Compound & Symmetry & Case & Theory & Result & experiment \\
\hline
Ag$_{2}$SbSc & P4/mmm & - & DFT-r2SCAN & lattice parameter a 4.106 Å; lattice parameter c 4.808 Å & - \\
HfPdSb & Pnma & - & DFT-r2SCAN & lattice parameter a 6.641 Å; lattice constant b 4.391 Å; lattice parameter c 7.954 Å & a = 6.754 Å (powder X-ray diffraction, on the paper's own axes) \\
Yb3Si5 & P31m & Ge substituting for Si (3-fold site), 1 in 15 & DFT-r2SCAN & lattice parameter a 6.636 Å; lattice parameter c 4.140 Å; avg. dopant–NN distance (3 neighbors) 2.467 Å; per-atom volume change ΔV/V$_{0}$ -0.014 % & - \\
Ag$_{3}$In & C2/m & substitutional germanium on the indium site, 1 out of 8 & DFT-r2SCAN & lattice parameter a 5.884 Å; lattice constant b 5.881 Å; lattice parameter c 8.917 Å; avg. dopant–NN distance (12 neighbors) 2.929 Å; per-atom volume change ΔV/V$_{0}$ -0.582 % & - \\